We ran PBE+U on ramsdellite MnO2 (Pnma) (+1.5% biaxial strain in the (001) plane) and found that its largest atomic spin magnetic moment is 2.913 μ_B. Experiment gives unstrained MnO2 (P42/mnm) an ordered moment of 2.34 μB (for Mn). When Sb2SeTe2 (R3m) (-0.5% uniaxial strain along [1-100]) is calculated with PET-MAD-S 1.6+D3(BJ) (machine-learned potential), the average volume per atom is 31 Å³ per atom. As measured, unstrained Sb2SeTe2 (R-3m) has a volume of 30.32 Å³/atom (302 K, diffraction). We ran LAK on TiSi (Cmmm) and found that its average volume per atom is 15 Å³ per atom. When ReWO6 (Fm-3m) is calculated with PET-OMat-S (machine-learned potential), the average volume per atom is 14 Å³ per atom. We ran TPSS on PbCs2O3 (Cmc21) (remark: doubtful) and found that its hole eff. mass (directional harmonic avg.) is 3.220 mₑ. When Hg2Pb2SeTe3 (Pm) is calculated with DFT-LDA, the average volume per atom is 32 Å³ per atom. We ran r2SCAN meta-GGA on Hf6CN3 (Pm) (-1.5% biaxial strain in the (100) plane) and found that its cell length a is 5.611 Å, its lattice constant b is 3.173 Å, its lattice constant c is 7.879 Å, its calculated density is 13.68 g/cm³, its mean NN distance is 2.240 Å and its minimum first-shell coordination distance d_min of Hf is 2.233 Å. We ran PET-OMat-S (machine-learned potential) on Al4CuRu (I422) and found that its enthalpy of formation is -0.3 eV atom⁻¹. We ran r2SCAN meta-GGA on Sn2WZrSe4S4 (C2/m) (+0.75% biaxial strain in the (100) plane) (remark: doubtful: the average over energy may be far from the value at the Fermi level itself, and can even change the other way) and found that its D(E) averaged from about 0.4 eV below to about 0.4 eV above EF is 0.388 states/eV per atom. We ran PBE+D3(BJ) on MgI2 (R-3m) (+1.5% biaxial strain in the (0001) plane) and found that its average volume per atom is 34 Å³ per atom. As measured, unstrained MgI2 (P-3m1) has a volume of 34.18 Å³/atom (150 K, diffraction). When rock-salt BaS (Fm-3m) is calculated with DFT (PBE), the calculated smallest valence-to-conduction band gap at the same k-point is 2.317 eV. In the lab, it shows a smallest direct gap of 3.94 eV (NaCl structure, 2 K, at X). We ran B3LYP on BaSrTi2O6 (Amm2) and found that its calculated smallest valence-to-conduction band gap at the same k-point is 3.787 eV. In experiments on BaSrTi2O6 (alloy, Pm-3m), the smallest direct gap is 3.96 eV (film, optical transmittance). When a freestanding sheet of ReSeTe is calculated with DFT (PBE), the mean NN distance is 2.591 Å, the z_max − z_min of the atomic positions is 3.197 Å, the cell length a is 3.583 Å and the average distance from the Re site to its 6 nearest neighbors is 2.616 Å. We ran DFT (PBEsol) on K2O6BrCl (Cm) and found that its calculated density is 2.924 g/cm³, its mean NN distance is 1.837 Å, its cell length a is 6.507 Å, its lattice constant b is 5.836 Å, its lattice constant c is 8.756 Å and its conventional unit-cell parameter β is 98.54 °. When willemite-II Si3N4 is calculated with PET-OMAD-S (machine-learned potential), the average volume per atom is 10 Å³ per atom. Measurements on Si3N4 (P63/m) find a volume of 10.39 Å³/atom (200 K, diffraction). We ran DFT (PBE) on TiCo (R-3m) and found that its enthalpy of formation is -0.1 eV atom⁻¹. Measurements on TiCo (Pm-3m) find a formation enthalpy of -82.6 kJ/mol (298 K, direct synthesis calorimetry).